Q: What does DFT-PBE give for CsCl-type PdLi (space group Pm-3m, No. 221)?
A: The enthalpy of formation is -0.41 eV atom⁻¹.

Q: What does DFT-r2SCAN give for Pd2As (space group Cmc21) (-0.75% biaxial strain in the (001) plane)?
A: The volume per atom is 15.6 A^3/atom.
As measured, unstrained Pd2As (Cmc21) has a volume of 14.98 Å³/atom (diffraction).

Task: estimate the SevenNet-0 (machine-learned potential) result for hexagonal GaMgLa (space group P-6m2, No. 187).
Answer: volume per atom 25.5 A^3/atom
In experiments on GaMgLa (P-62m), the volume is 25.56 Å³/atom (diffraction).

Task: estimate the DFT-PBE result for a 2D sheet of MoNb₂S₅Se (remark: doubtful: the gap is so narrow that the bands may be crossed or inverted).
Answer: calculated lowest direct bandgap 0.199 eV

Task: estimate the B3PW91 result for ZnTe (space group F-43m).
Answer: calculated VBM–CBM gap 2.54 eV
Experiment gives ZnTe (F-43m) a band gap of 2.26 eV (cubic, 300 K).

Q: What does DFT-PBE give for RuNi (space group P-3m1)?
A: The ρλ figure of merit for basal-plane transport is 5.792 10⁻¹⁶ Ω m² and the ρ × λ parallel to the c axis is 5.067 10⁻¹⁶ Ω m².

Task: estimate the PET-MAD-S 1.6 (machine-learned potential) result for rhombohedral SnGeTe₂ (space group R3m, No. 160) ((0001)-plane biaxial strain: +2%).
Answer: E(ε) − E(0) 3.937 meV atom⁻¹ and mean in-plane stress σ∥ (positive = tensile) 1.030 GPa

Task: estimate the DFT-PBE result for rhombohedral LaLuPCl (space group R3m, No. 160) (fixed LuYPCl cell).
Answer: density of electronic states g(E) within roughly 0.2 eV on either side of the Fermi level 0.383 states/eV per atom and average Fermi velocity 6.034 10⁵ m/s

Task: estimate the DFT-PBEsol result for VFe2Al (space group Fm-3m) (-3% uniaxial strain along [001]) (remark: doubtful).
Answer: density of electronic states g(E) within roughly 0.2 eV on either side of the Fermi level 0.106 states/eV per atom

Task: estimate the SevenNet-l3i5 (machine-learned potential) result for cubic AlMn₆Si (space group Pm-3, No. 200).
Answer: enthalpy of formation -0.31 eV atom⁻¹

Q: What does PBE+D3 give for a sheet of BiSbTe3?
A: The valence band maximum below the vacuum level is 4.40 eV.

Q: What does MEAM (force field) give for orthorhombic Fe₃Mn₂ (space group Fmmm, No. 69) (remark: without LO-TO splitting)?
A: The highest Γ-point phonon frequency is 263 cm-1.

Q: What does DFT-PBE give for AlInO3 (space group P63/mmc) (remark: without LO-TO splitting)?
A: The highest Γ-point phonon frequency is 738 cm-1.

Task: estimate the DFT-PBEsol result for monoclinic Ta₂LuYO₈ (space group P2, No. 3) ((001)-plane biaxial strain: +3%).
Answer: length of lattice vector a 5.217 Å, b 5.542 Å, c lattice constant 5.147 Å, volumetric mass density 8.460 g/cm3, average nearest-neighbor distance 1.980 Å and minimum first-shell distance around O 1.889 Å

Q: What does DFT-PBE give for orthorhombic Ga₉Co₃Er₂ (space group Cmcm, No. 63)?
A: The length of lattice vector a is 12.71 Å, the b is 7.371 Å and the c lattice constant is 9.392 Å.

Task: estimate the DFT-PBEsol result for orthorhombic TiHfSr₂O₆ (space group Pmm2, No. 25) (+1% strain applied along the [010] axis) (remark: doubtful).
Answer: hole conductivity effective mass (directional harmonic mean) 1.341 m_e